compound & space group & case & method & remark & volume per atom [Å³ per atom] & experimental value \\
\hline
monoclinic HfTi5CN5 & Cm & uniaxial strain ε = -1% along [100] & GFN1-xTB (tight binding) & - & 9.4 & - \\
monoclinic Bi4Pb7Se13 & C2/m & uniaxial strain ε = -0.5% along [100] & GFN1-xTB (tight binding) & - & 26.1 & unstrained Bi4Pb7Se13 (C2/m): volume = 28.80 Å³/atom (300 K, diffraction) \\
trigonal Ga2AlIn3Sb6 & P31m & - & DFT-PBE & - & 33.2 & - \\
orthorhombic PtCoFe & Imm2 & - & SevenNet-l3i5 (machine-learned potential) & doubtful: it relaxed to a cell whose proportions differ from the given one's by over 8% & 12.8 & - \\
tetragonal Si2GeC & P-4m2 & uniaxial strain ε = +0.8% along [110] & DFT-PBE & - & 15.4 & - \\
Nb3Au & Pm-3n & - & DFT-r2SCAN & - & 17.7 & volume = 17.56 Å³/atom (diffraction) \\
tetragonal MgTe3 & P-42_1m & - & PET-OMat-S (machine-learned potential) & - & 35.5 & - \\
Mo2RhPt & Pmm2 & +0.8% biaxial strain in the (100) plane & MACE-MPA-0 (machine-learned potential) & - & 15.1 & - \\
CdSiSeTe2 & R3m & -1.2% biaxial strain in the (0001) plane & DFT (LDA) & - & 24.7 & - \\
rhombohedral AlGaAsSb & R3m & - & MACE-MPA-0 (machine-learned potential) & - & 26.4 & - \\
Hf3SnO8 & P-3m1 & - & PBE+D3(BJ) & - & 13.9 & - \\
Ag9InSnBi & P3m1 & -1% biaxial strain in the (0001) plane & DFT-PBE & - & 19.7 & - \\